First-principles data

crystal; space group; system; method; remark; result; experiment
ordered GaP0.375As0.625; Cm; neutral P vacancy (site 1 of 3), 32-atom simulation cell; TASK; doubtful; "net μ_spin per cell 0.333 μB; highest spin magnetic moment among all atomic sites 0.088 μB"; -
In7P3AsSb3; Cm; -; HSE06; -; calculated electronic gap between occupied and empty levels 0.119 eV; -
Y2CS; R-3m; neutral Y vacancy, supercell size: 28 atoms, reference: pure elements; PET-OMat-S (machine-learned potential); -; defect formation energy 6.57 eV; -
HfPo; P63/mmc; (11-20) surface, 7.4 Å slab; r²SCAN; -; electron work function 3.67 eV; -
ordered GaAs0.25Sb0.75; P-4m2; neutral Sb antisite on the As site, supercell size: 32 atoms, reference: pure elements; N12; doubtful: it includes the strain energy of another functional's geometry; defect formation energy 0.22 eV; -
copper(I) tetracyanoborate; P-43m; substitutional Te impurity at the Cu site, substitution level 1/4; r²SCAN; -; "net μ_spin per cell 1 μB; highest spin magnetic moment among all atomic sites 0.280 μB"; -
Ca4Po3Te; Pm-3m; -; GAM; -; electron effective mass m* 0.38 m_e; -
Y4BSe3; Cmmm; -; LDA; -; volume 21.7 Å^3/atom; -
ordered Ta0.5Nb0.5P; Pc; substitutional Si impurity at the P site (next to 1 Nb and 5 Ta), substitution level 1/16; HSE06; -; calculated electronic gap between occupied and empty levels 0.000 eV; -
Sn3Ge3N8; Imm2; -; HSE06; -; "transverse sound velocity vt of the polycrystalline aggregate 4.275 km s⁻¹; Debye temperature ΘD from the average sound velocity 627.2 K"; -
VTiHf3N5; R3m; neutral Ti antisite on the Hf site (site 3 of 3), supercell size: 40 atoms, reference: pure elements; MACE-MPA-0 (machine-learned potential); -; defect formation energy 0.14 eV; -
GaAgMg2S4; I-42m; -; r²SCAN; -; formation energy -1.15 eV per atom; -
Au3PdLa2Ge4; C222; -; PBEsol; -; average DOS within approximately ±0.4 eV of the Fermi level 0.419 states/eV per atom; -
mercury monoxide; C2/c; -; r²SCAN+D3(BJ); -; volume 16.2 Å^3/atom; HgO (Imm2): volume 16.13 Å³/atom (diffraction)
AgYMg2; F-43m; (110) surface, 7.4 Å slab; PBEsol; -; surface energy σ 1.00 J m⁻²; -
In6GaAlP8; R3m; neutral In vacancy (site 5 of 6), 48-atom cell; OFR2; doubtful; calculated max. energy gap near EF 0.203 eV; -
Nb2HfSi2; P4/mbm; (100) surface, 13.6 Å slab; LDA; -; electron work function 4.36 eV; -
AgAu2SrGe; Imm2; (100) surface, 8.8 Å slab; r²SCAN; -; electron work function 3.72 eV; -
Sn2SrAs2; R-3m; (11-20) surface, 6.3 Å slab; HSE06; -; calculated lowest direct bandgap 1.214 eV; -
AlFe2; I41/amd; (110) surface, 6.3 Å slab; r²SCAN+rVV10; -; electron work function 4.21 eV; -
K4HgP2; R-3m; (11-20) surface, 8.4 Å film; r²SCAN; -; electron affinity χ 2.16 eV; -
Ge2Si3C3; Amm2; -; vdW-DF-cx; -; average DOS within approximately ±0.4 eV of the Fermi level 0.117 states/eV per atom; -
L12 Pd3Fe; -; (311) surface, 3.5 Å slab; r²SCAN; -; "mean nearest-neighbour (NN) spacing 2.509 Å; distance between the top and bottom atomic planes of the slab 2.431 Å; shortest interatomic distance 2.453 Å"; -
BiCu4Mg; F-43m; substitutional Cd impurity at the Bi site, substitution level 1/4; r²SCAN; -; "a-axis lattice constant 7.098 Å; mean dopant–neighbour distance over the 16 closest atoms 2.913 Å; per-atom volume change ΔV/V0 -2.572 %"; -